{"formula": "Ga4PAs2Sb", "sg": "Amm2", "case": "neutral As vacancy, 32-atom cell, from the pure elements", "xc": "HSE", "remark": "doubtful: it includes the strain energy of another functional's geometry", "formation enthalpy [eV]": 2.94}
{"formula": "MgBaAsH", "sg": "P3m1", "case": "(11-20) facet, t_film = 9.0 Å", "xc": "GGA-PBEsol", "ionisation energy [eV]": 4.27}
{"formula": "BeNaP", "sg": "P-6m2", "case": "(11-20) facet, t_film = 20.1 Å", "xc": "mTASK", "ionisation energy [eV]": 4.06}
{"formula": "InZnCa", "sg": "P-62m", "case": "(10-10) facet, t_film = 18.8 Å", "xc": "r²SCAN", "average nearest-neighbor distance ⟨d_NN⟩ [Å]": 2.936, "distance between the top and bottom atomic planes of the slab [Å]": 17.98, "closest atom–atom distance [Å]": 2.737}
{"formula": "Ba4SiCl4", "sg": "C2/m", "xc": "GGA-PBEsol", "incompressibility [GPa]": 19}
{"formula": "Ca5Sr4Ba4", "sg": "I4/m", "xc": "SOGGA", "remark": "doubtful: it includes the strain energy of another functional's geometry", "formation energy [eV/atom]": 0.04}
{"formula": "Co4IrTa", "sg": "F-43m", "case": "rhodium substitutional on cobalt (Rh_Co), 1 out of 16", "xc": "HSE", "remark": "doubtful: it includes the strain energy of another functional's geometry", "energy of substitution [eV]": -0.53}
{"formula": "wurtz-stannite CdAg2SiS4", "case": "copper substitutional on cadmium (Cu_Cd), 1 out of 4", "xc": "GGA-PBEsol", "calculated widest gap in the density of states around E_F [eV]": 1.101, "calculated E_gap (HOMO-LUMO) [eV]": 0.000, "measured": "undoped CdAg2SiS4 (Pmn21): band gap = 2.56 eV (powder, diffuse reflectance)"}